First-principles data

- Sr2MnSO6 (Fm-3m, No. 225): HSE06 hybrid DFT (remark: not the ground state) largest atomic spin magnetic moment 4.387 μB
- RuCuGa2 (P4/mmm, No. 123): HSE06 hybrid DFT electronic density of states near the Fermi level (within about 0.2 eV) 0.310 states/eV per atom, mean Fermi velocity ⟨vF⟩ 7.924 10⁵ m/s
- BaSrCa2O8 (C2/m, No. 12): SevenNet-l3i5 (machine-learned potential) (remark: doubtful: it relaxed to a cell whose proportions differ from the given one's by over 8%) V/N 14.9 Å3/atom
- Ta8Au (I4/mmm, No. 139): HSE03 electronic density of states near the Fermi level (within about 0.2 eV) 0.620 states/eV per atom
- Hg2TeSe (Pmn21, No. 31): r2SCAN+D4 ΔE_mix vs. Pnma HgSe and Pnma HgTe 11.40 meV per atom
- Ca2SnGeCl8 (P-1): rVV10 VRH shear modulus G 9.83 GPa, Young's modulus (Voigt–Reuss–Hill average) 25.38 GPa, maximum zone-centre vibrational frequency of the computational cell 261.2 cm-1, Hill-averaged Poisson ratio 0.291
- tungstenite (tungsten disulfide) (P63/mmc, No. 194), +2.25% [0001]/[1-100] shear strain: HSE06+D3 average nearest-neighbour interatomic distance 2.390 Å, minimum first-shell distance around S 2.390 Å, distance from S to its farthest first-shell neighbor 2.392 Å
- Sc4PAsBi2 (P2/m, No. 10): HSE06 hybrid DFT V/N 22.9 Å3/atom
- Ge7C (Cm, No. 8), with the lattice vectors of Si7C: r2SCAN meta-GGA (remark: without LO-TO splitting) top zone-centre optical mode 651 cm-1
- FeNbF6 (Fm-3m, No. 225): HLE17 electronic density of states near the Fermi level (within about 0.2 eV) 0.759 states/eV per atom, spin polarization around the Fermi energy -100 %, largest atomic spin magnetic moment 3.771 μB
- 1T-hafnium diselenide, uniaxially strained by -0.5% along [0001]: rev-vdW-DF2 calculated min. direct gap 1.382 eV; vs expt.: unstrained HfSe2 (1T, P-3m1): smallest direct gap 2.02 eV (reflectivity)
- MgSnTe2 (P3m1, No. 156): GGA-PBEsol bulk modulus B 37 GPa
- BeHgGeTe4 (I-4): r2SCAN meta-GGA average electron effective mass 0.25 m₀
- Mg2Pd (I4/mmm, No. 139): r2SCAN meta-GGA density ρ 4.840 g/cm3, average nearest-neighbour interatomic distance 2.730 Å, length of lattice vector a 3.243 Å, c 10.11 Å, average distance from the Mg site to its 14 nearest neighbors 3.061 Å
- Ag2SiSTe2 (Cmc21, No. 36): SCAN+rVV10 (remark: doubtful: it includes the strain energy of another functional's geometry) E_f -0.14 eV atom⁻¹
- Au2AgZn (P4/mmm, No. 123): r2SCAN meta-GGA density ρ 14.27 g/cm3, average nearest-neighbour interatomic distance 2.756 Å, length of lattice vector a 2.987 Å, c 7.399 Å, average distance from the Au site to its 13 nearest neighbors 2.907 Å
- Ta2WMo (Fm-3m, No. 225): SevenNet-l3i5 (machine-learned potential) V/N 17.0 Å3/atom
- Ta2P2TeSe (C2, No. 5): GGA-PBEsol (remark: doubtful: it relaxed to a cell whose proportions differ from the given one's by over 8%) V/N 18.1 Å3/atom
- ScSb3Se3Te3 (Pm, No. 6): rVV10 bulk modulus B 33 GPa
- BaCaIrAgN (Imma, No. 74), (001) plane strained biaxially by +1%: HSE06 hybrid DFT minimum optical phonon frequency ω_min at the Γ point (imaginary modes negative) 19.48 cm-1
- BeMgZn2Te4 (P-42m, No. 111): HSE06 hybrid DFT E_f -0.65 eV atom⁻¹
- PtHg2Zn3 (P4/mmm, No. 123): PET-MAD-S 1.6 (machine-learned potential) (remark: without LO-TO splitting) top zone-centre optical mode 171 cm-1
- tetragonal barium molybdate: r2SCAN meta-GGA (remark: without LO-TO splitting) top zone-centre optical mode 908 cm-1; vs expt.: highest zone-centre phonon 892 cm⁻¹ (spontaneous Raman)
- rhombohedral lanthanum aluminate, (10-10)-plane biaxial strain: +2.4%, cell clamped out of plane: r2SCAN meta-GGA strain-induced change in total energy 16.41 meV per atom, average in-plane normal stress (+ tensile, − compressive) 10.25 GPa